{"compound": "rock-salt magnesium sulfide", "method": "GW (G₀W₀@PBE)", "calculated band gap [eV]": 4.31}
{"compound": "GeBi4Te7", "space_group": "P-3m1", "method": "DFT-LDA", "mean electron effective mass [electron masses]": 0.11, "observed": "electron mass 0.27 m_e (298 K, conductivity mass, strongly degenerate n-type, plasma-edge reflectivity)"}
{"compound": "tin mercury zinc sulfide (Sn2Hg3Zn3S8)", "space_group": "P3m1, No. 156", "method": "PET-OMAD-S (machine-learned potential)", "volume [Å³ per atom]": 24.1}
{"compound": "AlInGa4P4As2", "space_group": "Cm", "system": "-2% biaxial strain in the (100) plane", "method": "PBE+D4", "hole mass (harmonic mean over directions) [m_e]": 0.206}
{"compound": "TaLaN2O", "space_group": "Fmmm, No. 69", "system": "-1% uniaxial deformation along [010]", "method": "GGA-PBEsol", "mean electron effective mass [electron masses]": 0.34}
{"compound": "Ta2O5", "space_group": "I4/mmm", "system": "at 5 GPa", "method": "optB88-vdW", "volume [Å³ per atom]": 18.1, "observed": "Ta2O5 (Pmmm) at ambient pressure: volume 12.73 Å³/atom (diffraction)"}
{"compound": "Ga2In5PAs6", "space_group": "R3m, No. 160", "system": "(0001) biaxial strain, ε = -0.75%", "method": "GFN1-xTB (tight binding)", "energy relative to the unstrained cell [meV/atom]": 0.840, "mean in-plane stress, positive in tension [GPa]": -0.694}
{"compound": "TiSiC2", "space_group": "P3m1, No. 156", "method": "r²SCAN", "lattice constant a [Å]": 3.201, "lattice constant c [Å]": 21.12, "density [g/cm³]": 3.544, "mean distance to the nearest neighbour [Å]": 1.932}
{"compound": "yttrium platinum bismuthide", "space_group": "F-43m, No. 216", "system": "(111) biaxial strain, ε = -1.5%", "method": "DFT-LDA", "lowest optical phonon at the zone centre (negative if imaginary) [cm⁻¹]": 127.1}
{"compound": "chromium oxide (Cr4O5)", "space_group": "Cmcm, No. 63", "method": "GGA-PBEsol", "calculated band gap [eV]": 0.00}
{"compound": "zinc platinum oxide (ZnPtO3)", "space_group": "Cmcm, No. 63", "system": "2 GPa", "method": "GGA-PBE", "mean electron effective mass [electron masses]": 0.99}
{"compound": "Al6Se5S", "space_group": "Cm, No. 8", "method": "r2SCAN+D4", "remark": "doubtful", "mean electron effective mass [electron masses]": 0.47}